Computed values

When MnRuZn$_4$ [#71] is calculated with MACE-MPA-0 (machine-learned potential) (remark: not the ground state), the average volume per atom is 14 Å³/atom.
We ran DFT (PBEsol) on TaCo5 [Cmmm] (spins ferromagnetic) and found that its average volume per atom is 11 Å³/atom.
When IrRuZnGa [#216] (+1% biaxial strain parallel to (110)) is calculated with CHGNet 0.3.0 (machine-learned potential), the average volume per atom is 14 Å³/atom.
We ran r²SCAN+rVV10 on W$_3$Se$_2$Te$_4$ [#156] (under uniaxial strain of +1.6% in the [1$\bar{1}$00] direction) and found that its average volume per atom is 25 Å³/atom.
When TiVN$_2$ [#12] (under uniaxial strain of -0.75% in the [001] direction) is calculated with r2SCAN meta-GGA, the average volume per atom is 9 Å³/atom.
We ran rev-vdW-DF2 on LaFCl2 [R3m] (+0.5% uniaxial strain along [1-100]) and found that its average volume per atom is 24 Å³/atom.
We ran PET-OMAD-S (machine-learned potential) on Zr$_2$WTi$_2$C$_5$ [#166] and found that its average volume per atom is 11 Å³/atom.
We ran vdW-DF-C09 on Li2GeTe3 [Imm2] and found that its average volume per atom is 30 Å³/atom.
Measurements on HgO (Pnma) find a volume of 16.07 Å³/atom (diffraction). When orthorhombic HgO is calculated with r²SCAN+D3(BJ), the average volume per atom is 16 Å³/atom.
We ran HSE06 hybrid DFT on BeZnO2 [I-42d] and found that its average volume per atom is 9 Å³/atom.
We ran DFT-LDA on TiSHCl [#160] and found that its average volume per atom is 14 Å³/atom.
We ran rev-vdW-DF2 on AuS2Br [C2221] and found that its average volume per atom is 26 Å³/atom.
When Zr$_2$TiS$_2$Se$_4$ [#156] (+2% biaxial strain parallel to (0001)) is calculated with rVV10, the average volume per atom is 25 Å³/atom.
We ran PET-MAD-S 1.6 (machine-learned potential) on Pd$_2$AuTl [#123] and found that its average volume per atom is 18 Å³/atom.
When HfTiRhCu$_3$ [#99] is calculated with r2SCAN meta-GGA, the average volume per atom is 14 Å³/atom.
When Al$_2$Te$_3$ [#109] is calculated with vdW-DF2, the average volume per atom is 39 Å³/atom.
When PbSnSeTe [#25] (+1.2% biaxial strain parallel to (001)) is calculated with PET-MAD-S 1.6 (machine-learned potential), the average volume per atom is 32 Å³/atom.
We ran DFT (PBEsol) on Hf$_2$ZrTiO$_8$ [#25] and found that its average volume per atom is 20 Å³/atom.
When Nb$_5$Mo [#164] is calculated with r²SCAN+SOC, the average volume per atom is 18 Å³/atom.
We ran r2SCAN meta-GGA on TiPd$_2$Ag$_4$ [#12] and found that its average volume per atom is 16 Å³/atom.
In the lab, Cs2AgBiCl6 (Fm-3m) shows a volume of 31.43 Å³/atom (293 K, diffraction). We ran PET-MAD-S 1.6+D3(BJ) (machine-learned potential) on Cs2AgBiCl6 [P4/mmm] (P4/mmm order with 33% unlike pairs) and found that its average volume per atom is 32 Å³/atom.
When Sn8GePb7 [P-4] (at 0.5 GPa) is calculated with DFT (PBEsol), the average volume per atom is 36 Å³/atom.
As measured, V5Ge3 (P63/mcm) has a volume of 14.23 Å³/atom (diffraction). We ran CHGNet 0.3.0 (machine-learned potential) on V$_5$Ge$_3$ [#193] and found that its average volume per atom is 14 Å³/atom.
When Sr$_2$FeNbO$_6$ [#12] (under uniaxial strain of -1.2% in the [010] direction) is calculated with r2SCAN meta-GGA (remark: not the ground state), the average volume per atom is 12 Å³/atom.
We ran DFT (PBEsol) on HfTiIr4Zn2 [I-4m2] (+0.8% biaxial strain in the (001) plane) and found that its average volume per atom is 15 Å³/atom.
When CaAlCl5 [C2/c] is calculated with MACE-MPA-0 (machine-learned potential), the average volume per atom is 26 Å³/atom.
We ran SevenNet-l3i5 (machine-learned potential) on CaAgZnSi$_2$ [#5] and found that its average volume per atom is 19 Å³/atom.
When Tl$_2$SbBi [#46] is calculated with r2SCAN meta-GGA, the average volume per atom is 39 Å³/atom.
We ran DFT (PBEsol) on Fe2UP2 [P4/nmm, #129] (+1.5% biaxial strain in the (001) plane) and found that its average volume per atom is 13 Å³/atom.
We ran DFT-LDA on Si$_2$H$_2$Cl$_4$ [#14] (at p = 2 GPa) and found that its average volume per atom is 18 Å³/atom.
Experiment gives unstrained C12H10Cl2HgN2O4 (P-1) a volume of 11.63 Å³/atom (298 K, diffraction). We ran r²SCAN+D3(BJ) on C$_{12}$H$_{10}$Cl$_2$HgN$_2$O$_4$ [#2] (-3% biaxial strain parallel to (001)) and found that its average volume per atom is 11 Å³/atom.
We ran DFT (PBEsol) on Cu$_2$Ga$_2$STe$_3$ [#1] (P1 atomic arrangement with 50% mixed pairs) and found that its average volume per atom is 25 Å³/atom.